DFT results

According to PBEsol, vacancy-ordered double perovskite Cs2PtI6 (-1.2% isotropic strain within the (001) plane) has a cell volume per atom of 39.4 Å^3/atom. In experiments on unstrained Cs2PtI6 (Fm-3m), the volume is 38.59 Å³/atom (diffraction).
According to PET-MAD-S 1.6 (machine-learned potential), L11 NiCu in R-3m (under an applied pressure of 4 GPa) has a cell volume per atom of 10.6 Å^3/atom.